## AlN<sub>4</sub>ScY<sub>2</sub> [P-42m, tetragonal]
GGA-PBEsol results
lowest optical phonon at the zone centre (negative if imaginary): 131.2 cm⁻¹

## ThAl2 [P6/mmm], -1.2% uniaxial strain along [0001]
r2SCAN meta-GGA results
lowest optical phonon at the zone centre (negative if imaginary): 153.7 cm⁻¹

## AlAsInP [P3m1, trigonal]
GGA-PBEsol results
lowest optical phonon at the zone centre (negative if imaginary): 63.66 cm⁻¹

## hexagonal Na3Sb [P63/mmc]
PBEsol+D4 results
lowest optical phonon at the zone centre (negative if imaginary): 45.01 cm⁻¹

## WMoO6 [P4mm], +0.8% uniaxial strain along [100]
MACE-MPA-0 (machine-learned potential) results
lowest optical phonon at the zone centre (negative if imaginary): -123.8 cm⁻¹

## CdF2 [Pbcn]
GGA-PBE results
lowest optical phonon at the zone centre (negative if imaginary): 65.36 cm⁻¹
mean electronic relative permittivity: 2.590
long-wavelength refractive index (mean over directions): 1.609
experiment: CdF2 (Fm-3m): electronic permittivity = 2.4, refractive index = 1.56 (at 589 nm, 298 K)

## BiLi<sub>2</sub>NbO<sub>6</sub> [R-3, rhombohedral]
PET-MAD-S 1.6 (machine-learned potential) results
lowest optical phonon at the zone centre (negative if imaginary): 104.3 cm⁻¹

## WRe [Cmmm]
GGA-PBE results
lowest optical phonon at the zone centre (negative if imaginary): 99.63 cm⁻¹